Benchmark for ThSi2-type BaGe2 (I41/amd)

Lattice constant a
- calculated, r2SCANh: 4.812 Å
- calculated, r2SCAN+D4: 4.773 Å
- calculated, DFT (LDA): 4.668 Å
- calculated, rVV10: 4.838 Å
- calculated, PBE0: 4.807 Å
- calculated, r2SCAN+rVV10: 4.761 Å
- calculated, PBE+D3: 4.742 Å
- calculated, BLYP: 4.948 Å
- calculated, DFT (PBEsol): 4.732 Å
- calculated, hybrid DFT (HSE06): 4.78 Å
- calculated, r2SCAN+D3: 4.759 Å
- calculated, DFT (r2SCAN): 4.797 Å
- calculated, DFT (PBE): 4.812 Å
- calculated, SCAN: 4.775 Å
- expt.: 4.769 Å (diffraction)
- expt.: 4.755 Å (diffraction)

Density
- calculated, DFT (PBE): 5.45 g/cm³
- calculated, r2SCAN+rVV10: 5.65 g/cm³
- calculated, DFT (r2SCAN): 5.55 g/cm³
- calculated, DFT (PBEsol): 5.724 g/cm³
- expt.: 5.6 g/cm³ (alpha-ThSi2 type, high-pressure phase, measured density)

Lattice constant c
- calculated, BLYP: 15.22 Å
- calculated, r2SCAN+D4: 14.68 Å
- calculated, DFT (PBEsol): 14.64 Å
- calculated, DFT (PBE): 14.87 Å
- calculated, PBE0: 14.61 Å
- calculated, DFT (r2SCAN): 14.71 Å
- calculated, vdW-DF3-opt2: 14.77 Å
- calculated, B3LYP: 14.92 Å
- calculated, LAK: 15.04 Å
- calculated, HSEsol: 14.48 Å
- calculated, DFT (LDA): 14.44 Å
- calculated, hybrid DFT (HSE06): 14.64 Å
- calculated, BEEF-vdW: 15 Å
- calculated, r2SCAN0: 14.56 Å
- expt.: 14.731 Å (diffraction)
- expt.: 14.73 Å (alpha-ThSi2 type, high-pressure phase, X-ray diffraction)

Volume
- calculated, DFT (PBEsol): 27.15 Å³/atom
- calculated, DFT (LDA): 26.23 Å³/atom
- calculated, SCAN: 28.09 Å³/atom
- calculated, RPBE: 29.83 Å³/atom
- calculated, HSE06+D3: 26.52 Å³/atom
- calculated, PBEsol+SOC: 27.28 Å³/atom
- calculated, revPBE: 29.52 Å³/atom
- calculated, BLYP: 31.05 Å³/atom
- calculated, DFT (PBE): 28.71 Å³/atom
- calculated, optB88-vdW: 28.45 Å³/atom
- calculated, hybrid DFT (HSE06): 28.02 Å³/atom
- calculated, PBE0: 28.14 Å³/atom
- calculated, DFT (r2SCAN): 28.19 Å³/atom
- calculated, rev-vdW-DF2: 27.97 Å³/atom
- expt.: 27.76 Å³/atom (diffraction)
- expt.: 27.93 Å³/atom (diffraction)